Calculated properties

Ag2Se (space group P-4m2) by DFT-PBE => formation energy 0.05 eV per atom [expt.: Ag2Se (P212121): formation enthalpy = -9 kcal/mol (298 K)]
lithium hexafluororhodate(IV) (space group P4$_2$/mnm) by DFT-PBE => volume 11.4 Å³ per atom [expt.: volume = 10.83 Å³/atom (diffraction)]
chromium disilicide (space group Fddd) by DFT-PBE => net magnetic moment 0.00 μB per atom
YMnGe (yttrium manganese germanide) (space group Pnma) by DFT-PBE => largest atomic moment 3.18 μB, magnetisation 0.00 T, size of the spin polarisation at Fermi level 0.0 %, lead of parallel spins over the best other order -135 meV per magnetic atom
ZnMnCrO$_4$ (zinc manganese chromium oxide) (space group C2/c) by DFT-r2SCAN => lead of parallel spins over the best other order -52.2 meV per magnetic atom
tungsten carbide (space group P6$_3$/mmc) by DFT-r2SCAN => density 15.50 g/cm³, cohesive energy 7.73 eV/atom, states at Fermi level 0.308 per eV per atom [expt.: WC (P-6m2): density = 15.63 g/cm³ (given as specific gravity), cohesive energy = 376 kcal/mol]
TlFeF4 (space group P4/mbm) by r²SCAN with spin-orbit coupling in second variation => orbital moment of the most magnetic atom in r2SCAN 0.009 μB
cobalt metastannate (space group R$\bar{3}$), compare: mixture by RPBE against the same mixture => energy in RPBE above the mixture of its competing phases 144 meV per atom
UZr2O6 (space group P42/nmc) by DFT-r2SCAN => volume 11.8 Å³ per atom
Y-Nb-Os compound YNb$_2$Os$_3$ (space group P4/mmm) by DFT-r2SCAN => density 13.36 g/cm³, energy above competing phases 53 meV/atom, cohesive energy 7.15 eV/atom, states at Fermi level 0.31 per eV per atom
sodium chromium disulfide (space group P6$_3$mc) by DFT-PBE => volume 18.0 Å³ per atom [expt.: NaCrS2 (R-3m): volume = 17.67 Å³/atom (4 K, diffraction)]
MnCuP (manganese copper phosphide) (space group Pnma) by DFT-r2SCAN => net magnetic moment 0.00 μB per atom
Ba-Mg-Sn compound BaMgSn (space group P4/nmm) by r²SCANh => net magnetic moment 0.00 μB per atom
CuInCr4S8 (space group F-43m) by DFT-r2SCAN => theoretical band gap 1.13 eV
potassium iodide (space group Fd$\bar{3}$m) by DFT-PBE => density 3.21 g/cm³, energy above competing phases 431 meV/atom, cohesive energy 2.16 eV/atom [expt.: KI (Fm-3m): cohesive energy = 2.712 eV per atom; KI (cubic, Fm-3m): density = 3.12 g/cm³ (298 K)]
KAlTe2 (space group C2/c) by DFT-r2SCAN => density 3.58 g/cm³, cohesive energy 3.19 eV/atom
K$_3$CaHP$_2$O$_8$ (space group C2/m) by DFT-r2SCAN => net magnetic moment 0.00 μB per atom
TlAlTe$_2$ (thallium aluminum telluride) (space group I4/mcm) by r²SCAN+rVV10 => volume 31.0 Å³ per atom
La$_3$Ir$_4$Si$_4$ (lanthanum iridium silicide) (space group Immm) by DFT-PBE => shear modulus 58.1 GPa, Young's modulus 153 GPa
KCuFe$_2$O$_4$ (potassium copper iron oxide) (space group P2$_1$) by DFT-r2SCAN => largest atomic moment 3.45 μB, magnetisation 0.00 T, lead of parallel spins over the best other order -463 meV per magnetic atom
chromium(II) orthosilicate (space group Fddd), non-spin-polarized by r²SCAN+U => volume 10.5 Å³ per atom [expt.: Cr2SiO4 (Fddd): volume = 10.89 Å³/atom (diffraction)]
CsCa(OH)$_3$ (space group R3c) by r²SCAN+rVV10 => net magnetic moment 0.00 μB per atom
Na$_2$FeAgAs$_2$ (sodium iron silver arsenide) (space group P$\bar{4}$m2) by DFT-HSE06 => theoretical band gap 0.53 eV
perovskite lutetium chromite by DFT-PBE => volume 10.8 Å³ per atom
scandium bromide (space group R$\bar{3}$) by r²SCAN+rVV10 => formation energy -1.95 eV per atom [expt.: formation enthalpy = -743.1 kJ/mol (298 K)]
Y$_2$H$_5$Cl (space group P3m1) by r²SCAN+D4 => formation energy -1.07 eV per atom
MnRhO4 (space group P-421m), element: H by r²SCAN+U => capacity on filling it with H 120 mAh/g, largest strain on filling it with H 7.7 %
NaAg4As2 (space group R-3m) by DFT-r2SCAN => net magnetic moment 0.00 μB per atom
Ni-Rh-Zn compound NiRhZn$_2$ (space group Fm$\bar{3}$m) by DFT-r2SCAN => net magnetic moment 0.00 μB per atom
lithium chloride monoammoniate (space group Cmc2$_1$) by DD-RSH-CAM => theoretical band gap 9.27 eV
Tl2Cu3Pd2PtO8 (space group C2/c) by r²SCAN+rVV10 => net magnetic moment 0.00 μB per atom
Co-Rh-Pd compound Co$_6$RhPd (space group P$\bar{6}$m2) by DFT-r2SCAN => formation energy 0.02 eV per atom